Formula & Space group & Case & Method & Remark & Result & observed \\
\hline
Ru$_6$Ta$_5$Ti & P2/m & (010)-plane biaxial strain: -2% & GGA-PBE & - & average DOS within approximately ±0.4 eV of the Fermi level 0.624 states/eV per atom; strain energy per atom 16.14 meV atom⁻¹; half-trace of the in-plane stress tensor (compression negative) -8.440 GPa & - \\
Ga$_3$PSb$_2$ & Imm2 & constrained to the Ga$_3$PAs$_2$ lattice & HSEsol & - & computed band gap 0.8 eV & - \\
GaMn$_3$Li$_2$O$_8$ & R$\bar{3}$m & external pressure of 4 GPa & r²SCAN & - & net magnetic moment μ 0.6 μB per atom & - \\
Ga4As3 & R-3m & - & PET-OMat-S (machine-learned potential) & - & E$_f$ 0.0 eV/atom & - \\
Tl2Ga2SeTe3 & Fmm2 & - & BLYP & doubtful: it includes the strain energy of another functional's geometry & E$_f$ -0.4 eV/atom & - \\
ordered Hf$_{0.5}$Zr$_{0.5}$NiSi$_2$ & Pm & +3% biaxial strain in (001), no Poisson relaxation & GGA-PBE & - & average DOS within approximately ±0.2 eV of the Fermi level 0.316 states/eV per atom & - \\
FeNi2 & Cmmm & - & LAK & - & net magnetic moment μ 1.5 μB per atom & FeNi2 (alloy, Fm-3m): saturation moment per atom 1.444 μB (2 K, SQUID) \\
Pd$_3$Au & R$\bar{3}$m & - & PET-OMAD-S (machine-learned potential) & - & E$_f$ 0.0 eV/atom & - \\
Cr$_3$Se$_4$ & - & two-dimensional (2D) nanosheet, uniaxial Δa/a$_0$ = +2%, with a the shortest lattice vector & DFT-LDA & - & net magnetic moment μ 1.4 μB per atom & - \\
SnBaO$_2$ & R3m & - & DFT-LDA & - & computed smallest direct gap 2.325 eV & - \\
Pb2HfNbO6 & R3m & - & SevenNet-l3i5 (machine-learned potential) & - & volume 14 Å^3/atom & - \\
ordered BiTe$_{0.5}$Se$_{0.5}$ & P3m1 & +0.5% [11$\bar{2}$0] uniaxial strain & PBE+D3(BJ) & - & volume 31 Å^3/atom & - \\